Calculated properties

crystal; space group; case; theory; remark; result; experimental value
Hf2Al; I4/mcm, No. 140; at the lattice parameters of Hf2Ni; WC; -; density of states N(E) averaged over approximately EF ± 0.2 eV 0.876 states/eV per atom; -
NaAg2; Fd-3m, No. 227; +0.5% (001) biaxial strain; r2SCAN; -; "density of states N(E) averaged over approximately EF ± 0.2 eV 0.270 states/eV per atom; orientationally averaged unscreened plasma frequency 6.217 eV; in-plane Drude plasma frequency 6.234 eV; ħω_p,c 6.184 eV; (ρλ)_avg over directions 13.39 10⁻¹⁶ Ω m²; ρ0λ within the basal plane 13.28 10⁻¹⁶ Ω m²"; -
Mo3Si (trimolybdenum silicide); Pm-3n, No. 223; at the lattice parameters of V3Si; SCAN; -; density of states N(E) averaged over approximately EF ± 0.2 eV 0.405 states/eV per atom; -
BaAu2; P6/mmm, No. 191; -1% (10-10) biaxial strain; LDA; -; "density of states N(E) averaged over approximately EF ± 0.2 eV 0.334 states/eV per atom; average vF 6.120 10⁵ m/s"; -
L12 Pt3Sn; -; -; PBEsol; -; "density of states N(E) averaged over approximately EF ± 0.2 eV 0.295 states/eV per atom; average vF 3.118 10⁵ m/s; orientationally averaged unscreened plasma frequency 2.362 eV; (ρλ)_avg over directions 30.43 10⁻¹⁶ Ω m²"; -
A15 Mo3Al; -; -; PBE; -; density of states N(E) averaged over approximately EF ± 0.2 eV 0.426 states/eV per atom; -
niobium indium carbide MAX phase; P63/mmc, No. 194; -; LDA; -; density of states N(E) averaged over approximately EF ± 0.2 eV 0.446 states/eV per atom; -
SnGe; F-43m; -; PBEsol; doubtful; density of states N(E) averaged over approximately EF ± 0.2 eV 0.045 states/eV per atom; -
Ti2Ga; P63/mmc, No. 194; -4.5% (0001) biaxial strain; vdW-DF-C09; -; "density of states N(E) averaged over approximately EF ± 0.2 eV 0.930 states/eV per atom; E(ε) − E(0) 64.62 meV/atom; mean in-plane normal stress in the tension-positive convention -16.62 GPa"; -
AgLi; I41/amd, No. 141; -; LDA; -; "density of states N(E) averaged over approximately EF ± 0.2 eV 0.307 states/eV per atom; average vF 9.012 10⁵ m/s"; -
HfVWC2; R3m; -; PBE; -; density of states N(E) averaged over approximately EF ± 0.2 eV 0.334 states/eV per atom; -
hexagonal close-packed potassium; -; -; r2SCAN; -; "density of states N(E) averaged over approximately EF ± 0.2 eV 0.720 states/eV per atom; average vF 8.443 10⁵ m/s; orientationally averaged unscreened plasma frequency 4.247 eV; in-plane Drude plasma frequency 4.248 eV; ħω_p,c 4.244 eV; (ρλ)_avg over directions 22.90 10⁻¹⁶ Ω m²"; "K (Im-3m): plasma energy = 3.94 eV (from optical plasma edge, core polarisation neglected), plasma energy = 3.84 eV (300 K, extrapolated from infrared, Drude fit from infrared); K (bcc, Im-3m): plasma energy = 3.72 eV (optical)"
ordered Nb0.25Ta0.75; P4/mmm, No. 123; at the lattice parameters of NbMo3; WC; -; "density of states N(E) averaged over approximately EF ± 0.2 eV 1.245 states/eV per atom; average vF 5.757 10⁵ m/s"; -
LiRuGa2; Fm-3m; -; r2SCAN; -; "density of states N(E) averaged over approximately EF ± 0.2 eV 0.395 states/eV per atom; average vF 7.426 10⁵ m/s"; -
rock-salt ZrN; Fm-3m; -; optB88-vdW; -; "density of states N(E) averaged over approximately EF ± 0.2 eV 0.342 states/eV per atom; average vF 9.978 10⁵ m/s; orientationally averaged unscreened plasma frequency 8.660 eV; (ρλ)_avg over directions 6.713 10⁻¹⁶ Ω m²"; ZrN (Fm-3m): plasma energy = 7.66 eV (film, 295 K, Drude-Lorentz fit to published optical spectra)
Nb2C (diniobium carbide); P-3m1, No. 164; -; AM05; -; "density of states N(E) averaged over approximately EF ± 0.2 eV 0.475 states/eV per atom; average vF 3.007 10⁵ m/s"; -
full-Heusler HfNi2Sn; Fm-3m; -; PBEsol; -; "density of states N(E) averaged over approximately EF ± 0.2 eV 0.523 states/eV per atom; average vF 4.035 10⁵ m/s; Voigt–Reuss–Hill shear modulus 55.27 GPa; Hill Young's modulus EH 149.8 GPa; c11 212.3 GPa; c12 152.4 GPa"; -
ZrVC; R3m, No. 160; at the lattice parameters of ZrTiC; LDA; -; "density of states N(E) averaged over approximately EF ± 0.2 eV 0.907 states/eV per atom; average vF 2.748 10⁵ m/s"; -
Heusler TiNi2Sn; -; -; LDA; -; "density of states N(E) averaged over approximately EF ± 0.2 eV 0.626 states/eV per atom; average vF 3.203 10⁵ m/s; Voigt–Reuss–Hill shear modulus 42.87 GPa; Hill Young's modulus EH 119.7 GPa; c11 211.4 GPa; c12 180.8 GPa"; -
In (indium); I4/mmm, No. 139; [100] axis strained uniaxially by -2.4%; r2SCAN; -; "density of states N(E) averaged over approximately EF ± 0.2 eV 0.417 states/eV per atom; average vF 15.63 10⁵ m/s; orientationally averaged unscreened plasma frequency 10.82 eV; (ρλ)_avg over directions 7.153 10⁻¹⁶ Ω m²"; unstrained In (I4/mmm): plasma energy = 10.9 eV (unrestricted Drude plus two-Lorentz fit)
L12 Ni3Ge; Pm-3m, No. 221; +2.4% axial strain along [111] at fixed cross-section; PBE; doubtful; density of states N(E) averaged over approximately EF ± 0.2 eV 0.511 states/eV per atom; -
L12 zirconium trialuminide; Pm-3m, No. 221; -; PBE; -; "density of states N(E) averaged over approximately EF ± 0.2 eV 0.451 states/eV per atom; average vF 7.377 10⁵ m/s; Voigt–Reuss–Hill shear modulus 65.58 GPa; Hill Young's modulus EH 162.4 GPa; c11 178.1 GPa; c12 65.85 GPa"; ZrAl3 (I4/mmm): Young's modulus = 200 GPa (295 K, Berkovich nanoindentation)
IrSn2; Fm-3m, No. 225; -; PBE; -; density of states N(E) averaged over approximately EF ± 0.2 eV 0.460 states/eV per atom; -
RuMo3N4; P-6m2, No. 187; -; r²SCAN+SOC; -; density of states N(E) averaged over approximately EF ± 0.2 eV 0.527 states/eV per atom; -